First-principles data

compound & symmetry & functional & result & lab value \\
\hline
SrKCsBr$_{4}$ & Imma & DFT-r2SCAN & volume 46.4 Å³/atom & - \\
Fe$_{2}$Th & Fd-3m & DFT-r2SCAN & largest atomic moment 2.52 μB; magnetisation 0.84 T; size of the spin polarisation at Fermi level 27 %; lead of parallel spins over the best other order 10 meV per magnetic atom & - \\
ordered Ta$_{0.5}$Nb$_{0.5}$O$_{2}$I & P2$_{1}$/m & DFT-r2SCAN & formation energy -2.28 eV/atom & - \\
Na2Ca2(O2)3 & I213 & DFT-r2SCAN & volume 11.8 Å³/atom & - \\
Co$_{2}$ZnS$_{4}$ & Pmn2$_{1}$ & r²SCAN+rVV10 & largest atomic moment 2.10 μB; magnetisation 0.00 T; size of the spin polarisation at Fermi level 0.0 %; lead of parallel spins over the best other order -183 meV per magnetic atom & - \\
Tc$_{2}$MnSrO$_{6}$ & Imm2 & r²SCAN+U & volume 11.7 Å³/atom & - \\
KBaVS4 & P21/m & DFT-PBE & density 2.84 g/cm³; energy above competing phases -53 meV/atom; cohesive energy 4.32 eV/atom & - \\
ReLiO$_{4}$ & Cmcm & optB86b-vdW & volume 13.3 Å³/atom & ReLiO4 (P-1): volume 14.47 Å³/atom (diffraction) \\
CdCs$_{3}$Cl$_{5}$ & I4/mcm & DFT-PBE & net magnetic moment 0.00 μB/atom & - \\
TiOCl & Pmmn & r²SCAN+U & formation energy -2.65 eV/atom & formation enthalpy -761.5 kJ/mol (FeOCl type, 298 K) \\
Fe$_{5}$MgO$_{8}$ & F-43m & r²SCAN+U & largest atomic moment 4.02 μB; magnetisation 1.22 T; lead of parallel spins over the best other order -62 meV per magnetic atom & - \\
Re$_{2}$B & Fddd & DFT-r2SCAN & volume 11.5 Å³/atom & - \\